1. SrI2 in Fm-3m: DFT-PBE hole mass (harmonic mean over directions) 0.637 m_e
2. C5Si in P3m1: DFT-PBEsol hole mass (harmonic mean over directions) 0.528 m_e
3. Ta3SbO10 in Pm, +0.8% uniaxial strain along [100]: DFT-PBEsol (remark: doubtful) hole mass (harmonic mean over directions) 4.670 m_e
4. aphthitalite (K3NaS2O8), at 2.5 GPa: DFT-PBE (remark: doubtful) hole mass (harmonic mean over directions) 4.120 m_e
5. pre-perovskite PbTiO3 in I4/m, +2% uniaxial strain along [110], other dimensions held: optB88-vdW (remark: doubtful) hole mass (harmonic mean over directions) 1.405 m_e
6. LaHfNO2 in Pmma, at 12 GPa: DFT-r2SCAN hole mass (harmonic mean over directions) 0.615 m_e
7. Tl3TaSe4 in I-43m: DFT-PBEsol hole mass (harmonic mean over directions) 0.702 m_e
8. Sr2HfZrO6 in I4/m: revTPSS (remark: doubtful) hole mass (harmonic mean over directions) 2.463 m_e
9. NaLiBa2As2 in P-62m, +3% biaxial strain in the (10-10) plane, other dimensions held: DFT-PBE hole mass (harmonic mean over directions) 0.263 m_e, energy relative to the unstrained cell 11.48 meV/atom, mean in-plane stress, positive in tension 1.973 GPa
10. Hf3GeO8 in P2/m, at 3 GPa: DFT-PBE hole mass (harmonic mean over directions) 1.913 m_e
11. Sr4GeSeTe4 in R3m: PW91 hole mass (harmonic mean over directions) 0.513 m_e
12. K2TaNbO6 in Pm, -4.5% biaxial strain in the (001) plane, other dimensions held: DFT-PBE (remark: doubtful) hole mass (harmonic mean over directions) 1.354 m_e
13. 3R-WS2 in R3m, -2.4% biaxial strain in the (0001) plane: vdW-DF-C09 hole mass (harmonic mean over directions) 0.731 m_e, energy relative to the unstrained cell 19.91 meV/atom, mean in-plane stress, positive in tension -7.895 GPa [measured: WS2 (single layer, P63/mmc): hole mass 0.4 m_e (monolayer, film, 110 K, ARPES)]
14. GeHf2O6 in C2, +1.2% biaxial strain in the (100) plane: DFT-PBE (remark: doubtful) hole mass (harmonic mean over directions) 3.443 m_e
15. TiO2-II in Pbcn, +1% uniaxial strain along [001], other dimensions held: GFN1-xTB (tight binding) hole mass (harmonic mean over directions) 1.151 m_e, energy relative to the unstrained cell 0.822 meV/atom, uniaxial stress, positive in tension 2.838 GPa [measured: unstrained TiO2 (anatase, I41/amd): hole mass 0.8 m_e]
16. Ge4SSe2Te in Pm, +3.6% uniaxial strain along [100]: DFT (LDA) hole mass (harmonic mean over directions) 0.745 m_e
17. Sc2MgO4 in R3m: DFT-PBEsol hole mass (harmonic mean over directions) 0.992 m_e
18. Zr3N2O3 in Cmc21: DFT-PBE (remark: doubtful) hole mass (harmonic mean over directions) 1.836 m_e
19. AsB3O6 in C2, +3% uniaxial strain along [001], other dimensions held: DFT-r2SCAN hole mass (harmonic mean over directions) 3.363 m_e, energy relative to the unstrained cell 4.907 meV/atom, uniaxial stress, positive in tension 5.180 GPa
20. ScGa2AlO6 in R3: DFT-PBE (remark: doubtful) hole mass (harmonic mean over directions) 1.964 m_e
21. Cd2SnGeO6 in R3, +0.8% biaxial strain in the (0001) plane: DFT-PBE (remark: doubtful) hole mass (harmonic mean over directions) 2.622 m_e
22. ZnSnO2 in P4mm: DFT (LDA) hole mass (harmonic mean over directions) 1.658 m_e
23. Sr2ZrSnO6 in P4/m, -1% biaxial strain in the (001) plane: DFT-PBEsol hole mass (harmonic mean over directions) 1.134 m_e, energy relative to the unstrained cell 2.506 meV/atom, mean in-plane stress, positive in tension -2.908 GPa
24. SnPbSi2O8 in Pmmm, on the lattice of SnGeSi2O8: DFT (LDA) hole mass (harmonic mean over directions) 1.230 m_e
25. Cu4TiS4 in I-42m: GLLB-SC hole mass (harmonic mean over directions) 1.211 m_e
26. ordered Sn0.5Si0.5O2 in P21: optB86b-vdW (remark: doubtful) hole mass (harmonic mean over directions) 5.091 m_e
27. InGaAl2N4 in Pm: DFT-PBEsol hole mass (harmonic mean over directions) 0.542 m_e
28. beta-Y2Si2O7 in C2/m: DFT-PBEsol (remark: doubtful) hole mass (harmonic mean over directions) 2.507 m_e
29. LuNaSSe in I41md: DFT-PBEsol hole mass (harmonic mean over directions) 0.508 m_e
30. Mg2SnGeO6 in R3, +2% uniaxial strain along [11-20], other dimensions held: r2SCAN+rVV10 (remark: doubtful) hole mass (harmonic mean over directions) 1.932 m_e
31. BaPbHf2O6 in I4mm: DFT-PBE (remark: doubtful) hole mass (harmonic mean over directions) 1.395 m_e
32. KInP2S7 in C2, +3% biaxial strain in the (010) plane, other dimensions held: DFT-r2SCAN hole mass (harmonic mean over directions) 1.563 m_e, energy relative to the unstrained cell 6.477 meV/atom, mean in-plane stress, positive in tension 1.264 GPa